Simulation summary

We ran r²SCAN on Al₃InMgO₈Zn [#8] and found that its electron effective mass is 0.33 electron masses.
We ran r²SCAN on Ag replacing Mg (Ag_Mg) in Cu₃MgS₂Se₂ [#156] (1 in 4) and found that its lattice constant a is 3.796 Å, its lattice constant c is 12.79 Å, its mean distance from the doped site to its 4 nearest neighbours is 2.476 Å and its change in volume per atom is -0.087 %.
We ran PBE+D3(BJ) on a sheet of PtPdTe2Se2 [Pm] (2 layers) and found that its mean distance to the nearest neighbour is 2.587 Å, its height between the outermost atoms is 7.694 Å and its mean spacing of the layers is 4.974 Å.
We ran optB86b-vdW on the (110) surface of B2 ScCu [Pm-3m] (9.2 Å film) and found that its density of states within about 0.2 eV of the Fermi level is 0.995 states/eV per atom.
When the intermetallic NiCu₆ (100) surface [#12] (8.4 Å film) is calculated with LDA (remark: doubtful: the k-mesh, or the interpolation on it, may be too coarse), the density of states within about 0.2 eV of the Fermi level is 0.442 states/eV per atom.
We ran PBEsol on the neutral S vacancy (V_S) (site 2 of 3) in 6H-SZn (36-atom cell, Zn-rich) and found that its formation energy is 2.0 eV.
When the GeNi₂Si (110) surface [#25] (6.9 Å film) is calculated with PBE, the mean distance to the nearest neighbour is 2.357 Å, the distance between the film's outermost nuclei is 4.832 Å and the shortest distance between two atoms is 2.304 Å.
When a (112̄0) slab of CdZnTe₂ (cadmium zinc telluride) [#156] (8.8 Å film) is calculated with LDA, the electron affinity is 3.8 eV.
When MgZn2O3 [Cmc21] is calculated with WC, the theoretical smallest direct gap is 1.716 eV. Measurements on MgZn2O3 (alloy, P63mc) find a band gap of 3.99 eV (film, optical transmission).
We ran PBE on Cu₃In₂AlO₆ (copper indium aluminum oxide) [#12] and found that its shear modulus (Hill average) is 47.93 GPa and its Young's modulus (Hill average) is 128.5 GPa.
When a (100) slab of PtNiGe₂ (platinum nickel germanide) [#31] (5.4 Å film) is calculated with PBEsol, the density of states within about 0.2 eV of the Fermi level is 0.546 states/eV per atom.
When AlIn2GaAs2Sb2 [Pmm2] is calculated with HSEsol (remark: doubtful: it includes the strain energy of another functional's geometry), the energy of mixing from In3GaAs2Sb2 and Al3GaAs2Sb2 in the Pmm2 structure is 4.040 meV/atom.